Calculated properties

formula & symmetry & system & lab value & functional & result \\
\hline
Ti6CN & P-31c & - & - & DFT (r2SCAN) & V/N 14.1 Å^3/atom \\
Tb$_2$CI$_2$ & #164 & - & - & optB86b-vdW & V/N 27.0 Å^3/atom \\
(105) Fe$_2$Ir surface & #139 & - & - & DFT (r2SCAN) & WF 4.42 eV \\
TiZn$_2$Ge & #123 & - & - & isotropic Eliashberg theory in r2SCAN & r2SCAN-based isotropic Migdal–Eliashberg critical temperature corrected for spin-orbit interaction where applicable 0.0 K \\
Zr$_6$RuBi$_2$ & #189 & - & - & Eliashberg theory (on r2SCAN's linear response, with PBEsol's spin-orbit correction) & Sommerfeld coefficient γ (r2SCAN, SOC-corrected where applicable) 39.99 mJ/(mol K²); anisotropic Eliashberg Tc with the r2SCAN functional (incl. SOC correction, if any) 7.9 K; λ 1.20; superconducting transition temperature from isotropic Eliashberg theory 7.5 K; relative spread of the superconducting gap over the Fermi surface (r2SCAN, with any SOC correction) 53 %; London magnetic penetration depth of the defect-free crystal (r2SCAN plus any SOC correction) 99 nm \\
Bi$_5$Ru$_2$O$_{12}$ & #12 & - & - & DFT (r2SCAN) & E$_f$ -1.24 eV per atom \\
cementite-type Pd$_3$P & - & - & volume = 14.35 Å³/atom (diffraction) & DFT (PBEsol) & V/N 14.3 Å^3/atom \\
crednerite (CuMnO$_2$) & - & - & - & r2SCAN+U & magnetization M 0.00 μ_B/atom \\
MnIrO4 & I41md & (110) surface & - & DFT (r2SCAN) & surface energy γ 1.83 J/m² \\
Bi$_2$OSe$_2$ & #12 & temperature: 600, bands: hse06, carriers: electrons, doping: 19 & - & AMSET without the carriers' screening of phonons (r2SCAN's bands fitted to HSE06's, without spin-orbit coupling) & intrinsic electron–polar-phonon scattering rate at 600 K 187.9 per ps; AMSET thermopower at n = 10¹⁹ cm⁻³ and T = 600 K -352 μV/K \\
beta-gallium selenide & #194 & - & - & phonons at Γ and the response to a field (r2SCAN+rVV10) & static dielectric constant used in AMSET 8.9; polar phonon effective energy ħω_eff 31 meV \\
PrLuO$_3$ perovskite & - & - & - & r2SCAN+rVV10 & V/N 14.3 Å^3/atom \\
La2Ni4AlSi3 & P-4m2 & - & - & r2SCAN, quasi-harmonic to first order & average linear CTE at 300 K (r2SCAN) 10.86 ppm/°C; r2SCAN average linear TEC in the range 300–1000 K 11.6 ppm/°C; r2SCAN Grüneisen parameter γ at 300 K 1.68; α$_V$ B$_T$ (300 K, r²SCAN) 3.98 MPa/K \\
Cs2K2Cd3O5 & P-1 & - & - & DFT (r2SCAN) & largest principal value of the r2SCAN BTE lattice thermal conductivity tensor at 300 K 1.01 W/mK \\
chalcopyrite zinc silicon arsenide & - & - & thermal conductivity = 0.14 W/(cm K), or 14 W/(m K) (300 K) & Boltzmann equation in r2SCAN & wave-like tunneling fraction of the lattice thermal conductivity at 300 K from the Boltzmann transport equation with r2SCAN 0.72 %; r2SCAN Boltzmann-transport lattice thermal conductivity anisotropy (highest/lowest direction) at 300 K 1.08; lattice contribution to the thermal conductivity along the least conducting axis at 300 K, calculated by solving the BTE with the r²SCAN functional 20.90 W/mK; mean relative phonon linewidth at 300 K (BTE, r2SCAN) 0.46 %; κ$_l$,avg at T = 300 K (r²SCAN) 22.01 W/mK \\
Tm$_6$Ni$_2$Pb & #71 & wavelength: 430, thickness: 10 & - & r2SCAN, from the optical spectrum & free-carrier plasma energy 1.45 eV \\
(103) TiW$_3$ surface & #71 & - & - & DFT (r2SCAN) & surface energy γ 3.42 J/m² \\
NbNi$_2$Al$_5$ & #139 & - & - & r2SCAN+rVV10 & mass per unit volume 5.22 g/cm³; energy relative to competing phases 26 meV atom⁻¹; cohesive energy E$_c$ 4.96 eV per atom; total density of states (TDOS) at E$_F$ 0.28 per eV per atom \\
LiRhBi$_2$ & #164 & - & - & DFT (r2SCAN) & elastic shear modulus 18 GPa; Young's modulus 47 GPa \\
K2GeSe3 & P-1 & - & - & phonons at Γ and the response to a field (r2SCAN+rVV10) & static dielectric constant used in AMSET 7.5; polar phonon effective energy ħω_eff 19 meV \\
Hg$_2$SnSiAs$_4$ & #82 & - & - & DFT (r2SCAN) & V/N 26.3 Å^3/atom \\
strontium arsenate & #166 & - & - & DFT (r2SCAN) & mass per unit volume 4.96 g/cm³; energy relative to competing phases -162 meV atom⁻¹; cohesive energy E$_c$ 5.12 eV per atom \\
(11-22) Zr$_3$Nb$_2$Ge$_3$ surface & #193 & - & - & DFT (r2SCAN) & WF 3.82 eV \\
(001) ordered Ta$_{0.5}$Nb$_{0.5}$ surface & #65 & - & - & DFT (r2SCAN) & surface energy γ 2.40 J/m² \\